We ran PBEsol on ScAgSn (F-43m) and found that its length of lattice vector a is 6.425 angstrom, its ρ_calc is 6.800 g/cm^3 and its ⟨d_NN⟩ is 2.782 angstrom. When InGaZnO4 (R3m) (at 5 GPa) is calculated with r2SCAN, the length of lattice vector a is 3.283 angstrom, the unit-cell edge length c is 25.53 angstrom, the ρ_calc is 6.564 g/cm^3, the ⟨d_NN⟩ is 1.963 angstrom, the shortest O–X distance (X in the first shell) is 1.895 angstrom and the distance from O to its farthest first-shell neighbor is 2.175 angstrom. Experiment gives InGaZnO4 (R-3m) a density of 6.1 g/cm³ (single crystal, epitaxial film, X-ray reflectivity). We ran r2SCAN on In₃Zr (I4/mmm, No. 139) (under biaxial strain of -1.2% in the (001) plane) and found that its length of lattice vector a is 4.204 angstrom, its unit-cell edge length c is 9.955 angstrom, its ρ_calc is 8.223 g/cm^3, its ⟨d_NN⟩ is 2.973 angstrom, its shortest In–X distance (X in the first shell) is 2.973 angstrom and its distance from In to its farthest first-shell neighbor is 3.258 angstrom. In experiments on unstrained In3Zr (I4/mmm), a = 4.248, c = 9.785 Å (powder X-ray diffraction). We ran r2SCAN on rock-salt TiN (Fm-3m) (-1% biaxial strain in the (111) plane) and found that its length of lattice vector a is 4.214 angstrom, its ρ_calc is 5.494 g/cm^3, its ⟨d_NN⟩ is 2.107 angstrom, its shortest N–X distance (X in the first shell) is 2.107 angstrom, its distance from N to its farthest first-shell neighbor is 2.107 angstrom and its strain along the (111) plane normal is 0.663 %. When unstrained TiN (Fm-3m) is measured, a = 4.23 Å and the density is 5.43 g/cm³ (theoretical (fully dense) value). When Al₂GeSe (I-42d, No. 122) (under biaxial strain of +2% in the (001) plane) is calculated with r2SCAN, the length of lattice vector a is 5.838 angstrom, the unit-cell edge length c is 11.36 angstrom, the ρ_calc is 3.526 g/cm^3, the ⟨d_NN⟩ is 2.475 angstrom, the shortest Se–X distance (X in the first shell) is 2.571 angstrom and the distance from Se to its farthest first-shell neighbor is 2.571 angstrom. When Al₂O₃ (R3m, No. 160) is calculated with HSE06, the length of lattice vector a is 3.002 angstrom, the unit-cell edge length c is 17.32 angstrom, the ρ_calc is 3.760 g/cm^3, the ⟨d_NN⟩ is 1.863 angstrom, the shortest O–X distance (X in the first shell) is 1.733 angstrom and the distance from O to its farthest first-shell neighbor is 1.984 angstrom. Measurements on Al2O3 (phase not stated) find a density of 3.95 g/cm³. We ran HSE06 on ordered RbSnP₀.₅Sb₀.₅ (P3m1, No. 156) and found that its length of lattice vector a is 4.246 angstrom, its unit-cell edge length c is 13.55 angstrom, its ρ_calc is 4.406 g/cm^3 and its ⟨d_NN⟩ is 3.030 angstrom. We ran HSE06 on Ga₂CuLiSe₂S₂ (C2, No. 5) and found that its length of lattice vector a is 7.838 angstrom, its length of lattice vector b is 10.75 angstrom, its unit-cell edge length c is 5.529 angstrom, its ρ_calc is 4.280 g/cm^3, its ⟨d_NN⟩ is 2.346 angstrom and its angle β between the conventional lattice vectors a and c is 134.0 °.